Computed values

In4PAs2Sb (Amm2, No. 38) | GGA-PBE | V/N: 30.5 Å^3/atom
CoMo (Pm-3m) | LDA (remark: doubtful) | V/N: 12.6 Å^3/atom
BaSnF4 (P4/nmm), -1.6% biaxial strain in the (001) plane | PBE+D3(BJ) | V/N: 17.3 Å^3/atom
La3Ni2B2N3 (I4/mmm), -2.4% biaxial strain in the (001) plane | r²SCAN | V/N: 13.8 Å^3/atom [observed: unstrained La3Ni2B2N3 (I4/mmm): volume = 14.38 Å³/atom (diffraction)]
Hf3ZrSi4S4 (I4mm) | r²SCAN | V/N: 16.8 Å^3/atom
Cd2PbSnS4 (Cmmm, No. 65) | r²SCAN | V/N: 22.9 Å^3/atom
Cs2BaPbCl6 (P4/mmm, No. 123) | MACE-MPA-0 (machine-learned potential) | V/N: 41.2 Å^3/atom
wurtzite indium antimonide, wurtzite input cell | SevenNet-0 (machine-learned potential) | V/N: 36.6 Å^3/atom [observed: InSb (F-43m): volume = 34.12 Å³/atom (diffraction)]
CaSnMoO6 (P312, No. 149) | PET-OMat-S (machine-learned potential) | V/N: 13.8 Å^3/atom
orthorhombic perovskite BTO, -2% (001) biaxial strain | rigid-ion Morse (force field) (remark: doubtful) | V/N: 12.5 Å^3/atom [observed: unstrained BaTiO3 (Amm2): volume = 12.87 Å³/atom (diffraction)]
Cd2Hg2S2TeSe (Pm, No. 6), +0.8% uniaxial deformation along [001] | GGA-PBE | V/N: 29.9 Å^3/atom
TaTiN (P31m, No. 157) | GGA-PBEsol | V/N: 12.5 Å^3/atom
willemite-II silicon nitride | PET-OMat-S (machine-learned potential) | V/N: 9.8 Å^3/atom [observed: Si3N4 (P63/m): volume = 10.40 Å³/atom (295 K, diffraction)]
germanium antimonide (GeSb) (Fm-3m, No. 225) | GGA-PBEsol | V/N: 23.4 Å^3/atom
GeSi3 (C2/m, No. 12), -0.75% uniaxial deformation along [100] | GFN1-xTB (tight binding) | V/N: 22.4 Å^3/atom
PbTiCSe (R3m), -0.75% biaxial strain in the (0001) plane | rev-vdW-DF2 | V/N: 24.4 Å^3/atom
MnFePd3Ni3 (Amm2) | PET-OMat-S (machine-learned potential) | V/N: 13.1 Å^3/atom
MgAc4HgGe2 (R-3m, No. 166) | r²SCAN | V/N: 31.6 Å^3/atom
RbZn2AsSe (I-4m2, No. 119) | GGA-PBEsol | V/N: 28.0 Å^3/atom
TaN (P63mc) | MS2 | V/N: 12.8 Å^3/atom [observed: TaN (P6/mmm): volume = 11.31 Å³/atom (diffraction)]
La2MoFeSn2 (P-4m2, No. 115) | SevenNet-0 (machine-learned potential) | V/N: 25.5 Å^3/atom
TaWO4 (P-421m, No. 113), +1.5% uniaxial deformation along [100] | PET-OMat-S (machine-learned potential) | V/N: 12.6 Å^3/atom
layered perovskite Sr2MoO4 (I4/mmm) | PET-OMAD-S (machine-learned potential) | V/N: 13.7 Å^3/atom
half-Heusler titanium cobalt antimonide (F-43m, No. 216) | LAK | V/N: 17.3 Å^3/atom